DFT results

Calculations on N8Si3Zr3 in No. 6 with DFT-PBE yield a mean Zr-site bond distance (CN = 4) of 2.057 angstrom.
In the lab, CNb (Fm-3m) shows a volume of 11.16 Å³/atom (diffraction). Calculations on CNb in No. 186 with PET-OMat-S (machine-learned potential) yield an atomic volume of 14.4 A^3/atom.
With DFT-PBE, we obtain for Ta2S5 in Pbam an atomic volume of 27.4 A^3/atom.
With MACE-MPA-0 (machine-learned potential), we obtain for Co4Ge3Ni4Si5 in No. 6 (remark: without LO-TO splitting) a highest-frequency Γ mode without LO–TO splitting of 367 cm^-1.
Calculations on Be2S4SeZn3 in No. 160 with DFT-r2SCAN (remark: without LO-TO splitting) yield a highest-frequency Γ mode without LO–TO splitting of 625 cm^-1.
With PET-OMAD-S (machine-learned potential), we obtain for CuSn3Zr5 in No. 193 (-1% uniaxial deformation along [11-20]) an atomic volume of 20.4 A^3/atom.
Experimentally, O2Ru (P42/mnm) has a formation enthalpy of -305 kJ/mol. Calculations on modified-fluorite O2Ru with SevenNet-l3i5 (machine-learned potential) yield a formation energy per atom of -0.92 eV per atom.
With DFT-PBEsol, we obtain for GeZr in No. 63 (remark: doubtful) a ⟨vF⟩ of 3.949 10⁵ m/s.
With PBE+D3(BJ), we obtain for HgPbS2 in No. 160 a D_calc of 8.384 g/cc, a mean NN distance of 2.807 angstrom, an a of 3.965 angstrom, a length of lattice vector c of 20.59 angstrom and a mean S-site bond distance (CN = 3) of 2.770 angstrom.
Calculations on GaAlNSb in R3m with DFT-PBE yield an electronic density of states near the Fermi level (within about 0.2 eV) of 0.317 states/eV per atom and a ⟨vF⟩ of 5.213 10⁵ m/s.
With MACE-MPA-0 (machine-learned potential), we obtain for ThMn12-type Be12Ti (biaxial ε∥ = +2.25%, (100) plane) an E_strain of 9.114 meV/atom and a mean in-plane stress (negative in compression) of 7.347 GPa.
With DFT (LDA), we obtain for Ga4S2SeTe in No. 156 a theoretical Eg of 0.39 eV.